orthorhombic SnO (stannous oxide) (Pmn2_1) was studied in rev-vdW-DF2, where its formation energy equals -1.37 eV atom⁻¹. In the lab, SnO (P4/nmm) shows a formation enthalpy of -70.7 kcal/mol.
Within DFT (PBE), monoclinic MgNa2SnSe4 (C2/m) (remark: doubtful) is found to have an electron effective mass m* of 0.44 m_0.
Within RPBE, tetragonal HfSiO4 (hafnium orthosilicate) (P-4m2) is found to have a calculated E_g^dir of 2.285 eV.
monoclinic TaNbCN (Pm) ([100] axis strained uniaxially by -3%) was studied in r2SCAN meta-GGA, where its cell volume per atom equals 13.5 Å³/atom.
Within DFT-LDA, layered Li2MnO3 (C2/m) (biaxial ε_∥ = -3%, (001) plane) is found to have a maximum site-projected spin moment of 2.476 Bohr magnetons, a strain energy E_s of 16.13 meV per atom and an avg. in-plane stress (+ = tension) of -10.94 GPa. Experiment gives unstrained Li2MnO3 (C2/m) an ordered moment of 2.296 μB (single crystal, for Mn, 10 K, single-crystal neutron diffraction).
Within TPSS, monoclinic HfPtS4 (P2/m) is found to have an electron effective mass m* of 0.43 m_0.
monoclinic Co4GeSi3 (P2_1) ([010] axis strained uniaxially by +1.2%) was studied in r2SCAN+rVV10, where its calculated E_gap equals 0.00 eV.
rhombohedral Mg2Cu3Ag (R-3m) was studied in DFT-LDA, where its lattice parameter a equals 4.876 angstrom, its c equals 12.71 angstrom, its volumetric mass density equals 6.611 g cm⁻³ and its mean NN distance equals 2.601 angstrom.
monoclinic Ba2YCu5S6 (C2/m) (biaxial ε_∥ = +0.75%, (100) plane) was studied in DFT (PBE), where its electron effective mass m* equals 0.58 m_0.
orthorhombic Ge3Si7 (Imm2) (+1.6% equibiaxial strain in (001), other strain components zero) was studied in DFT (PBEsol) (remark: doubtful), where its strain energy E_s equals 6.487 meV per atom.
Within HSE06@PBE, Cd3ZnS4 (P-43m) is found to have a calculated E_g^dir of 2.279 eV.
monoclinic Fe2Co3Ni (Cm) (biaxial ε_∥ = +2.25%, (100) plane) was studied in SevenNet-0 (machine-learned potential), where its strain energy E_s equals 5.245 meV per atom and its avg. in-plane stress (+ = tension) equals 3.438 GPa.
HgMnS2 (P3m1) was studied in MACE-MPA-0 (machine-learned potential) (remark: not the ground state), where its bulk modulus K equals 47 GPa.
Within EAM (force field), orthorhombic Fe6Co5Ni (Cmmm) is found to have a cell volume per atom of 11.4 Å³/atom.
rhombohedral GaAl4P5 (R3m) was studied in DFT (PBE), where its formation energy equals -0.64 eV atom⁻¹.
Within GFN1-xTB (tight binding), a nanosheet of MoSSe is found to have a calculated E_gap of 1.23 eV.